Calculated properties

SrMn2Bi2 (#164), lattice fixed to that of CaMn2Bi2 / HISS / max. atomic spin moment ms: 4.765 μB
NbMo3S4Se2Te2 (#156) / r²SCAN+D3(BJ) / V/N: 20.5 Å³/atom
AgCuAl (P-3m1), on the lattice of PtCuAl / r²SCAN+SOC / density of states within about 0.2 eV of the Fermi energy: 0.204 states/eV per atom
Sc2MnAuC (#123), pressurized to 4 GPa / PBEsol+DMFT (remark: not the ground state) / largest persistent d-electron local moment in the paramagnet: 2.527 μB / max. instantaneous d moment: 2.956 μB
cubic Cu3N, biaxial ε∥ = +2.25%, (001) plane / DFT (PBEsol) / V/N: 13.8 Å³/atom [observed: unstrained Cu3N (Pm-3m): volume = 13.87 Å³/atom (diffraction)]
Y4AsBiSb2 (#65) / MACE-MPA-0 (machine-learned potential) (remark: without LO-TO splitting) / highest Γ-point phonon frequency: 176 1/cm
ordered In0.8Al0.2Sb (#160) / hybrid DFT (HSE06) / ΔEf: -0.23 eV per atom
hcp Cd / DFT (PBEsol) / density of states within about 0.4 eV of the Fermi energy: 0.245 states/eV per atom
InGaPBi (#156) / DFT (r2SCAN) / a: 4.311 Å / unit-cell edge length c: 7.117 Å / ρ: 6.154 g/cm3 / average nearest-neighbor distance ⟨dNN⟩: 2.515 Å
HfGeSi2O8 (#71) / DFT (PBEsol) / orientationally averaged refractive index in the long-wavelength limit: 2.053
Ca3SnF2 (#63) / DFT (PBEsol) (remark: doubtful: two programs disagree under PBEsol) / conduction-band effective mass: 0.63 mₑ
FeB-type LaSi / DFT (PBEsol) (remark: without LO-TO splitting) / highest Γ-point phonon frequency: 319 1/cm
Ta2Ru2PtCo3 (C2/m) / OFR2 / density of states within about 0.2 eV of the Fermi energy: 0.896 states/eV per atom
MnPd3 (#166) / BEEF-vdW / V/N: 15.6 Å³/atom [observed: MnPd3 (I4/mmm): volume = 14.83 Å³/atom (diffraction)]
TaTi3Si2Ge2 (Pm) / DFT (r2SCAN) / average of the 7 shortest interatomic distances from the Ta site: 2.669 Å
SrPbHf2O6 (#44), -1% uniaxial strain parallel to [001] / DFT (PBEsol) / lowest optical phonon frequency at Γ (imaginary shown as negative): 37.23 1/cm / direction-averaged optical dielectric constant: 5.419 / orientationally averaged refractive index in the long-wavelength limit: 2.328
BaMgZrSe4 (#125), biaxial ε∥ = +0.8%, (001) plane / DFT (r2SCAN) / E_strained − E_unstrained: 0.662 meV/atom / avg. in-plane stress (+ = tension): 0.402 GPa
BaSrSn2Te4 (#10) / PET-OMat-S (machine-learned potential) (remark: without LO-TO splitting) / highest Γ-point phonon frequency: 122 1/cm
CuMg2GaS4 (#82) / MVS (remark: doubtful) / directionally averaged hole effective mass (harmonic mean): 1.190 mₑ
CaRh3InGe (P-6m2) / DFT (r2SCAN) / c-axis resistivity scaling figure of merit (ρ0λ): 5.556 10⁻¹⁶ Ω m²
CdB2PbO6 (#148), (10-10) biaxial strain, ε∥ = +2.4%, ε⊥ = 0 / hybrid DFT (HSE06) / calculated lowest direct band-gap energy E_dir: 3.096 eV
WNi3Zn2 (#123) / PET-OMat-S (machine-learned potential) / lowest optical phonon frequency at Γ (imaginary shown as negative): 90.95 1/cm
CsKH2I4 (#97), pressurized to 1 GPa / DFT (LDA) / calculated band gap: 3.90 eV
Sn2Ge4Si3C3 (#1) / MACE-MPA-0 (machine-learned potential) / Hill shear modulus: 32.11 GPa / Hill-averaged Young's modulus: 86.56 GPa / maximum zone-centre vibrational frequency of the computational cell: 516.8 1/cm / mixing energy relative to Ge2SiC and Sn2SiC in the R3m structure: 6.889 meV/atom / Hill-averaged Poisson ratio: 0.348 / hardness (Vickers, empirical estimate): 4.849 GPa